Computed values

| Crystal | Symmetry | Case | lab value | Theory | Remark | E_vac − EF [eV] |
|---|---|---|---|---|---|---|
| orthorhombic intermetallic TiMo2 | #69 | (010) slab, thickness t = 6.9 Å | - | PBE | - | 4.65 |
| cubic Nb | #229 | (110) slab, thickness t = 9.2 Å | work function = 4.63 eV ((110) face) | PBE | - | 4.60 |
| rhombohedral Sn4As3 (tin arsenide) | #166 | (10-11) slab, thickness t = 7.2 Å | - | r2SCAN | - | 4.46 |
| Ti2CTe2 | I4/mmm | sheet, 3 layers | - | r2SCAN+rVV10 | - | 4.65 |
| tetragonal ZrTi4N5 (zirconium titanium nitride) | #139 | (110) slab, thickness t = 8.5 Å | - | LDA | - | 2.88 |
| monoclinic intermetallic Pt2AuAg | #12 | (010) slab, thickness t = 5.6 Å | - | WC | - | 4.88 |
| LiPd2Sn | Fm-3m | (110) surface, 4.4 Å film | - | r2SCAN | doubtful | 4.09 |
| α-MoSi2 | #139 | (001) slab, thickness t = 3.9 Å | MoSi2 (I4/mmm): work function = 4.5 eV (approximate mid-value of reported values) | PBEsol | - | 4.42 |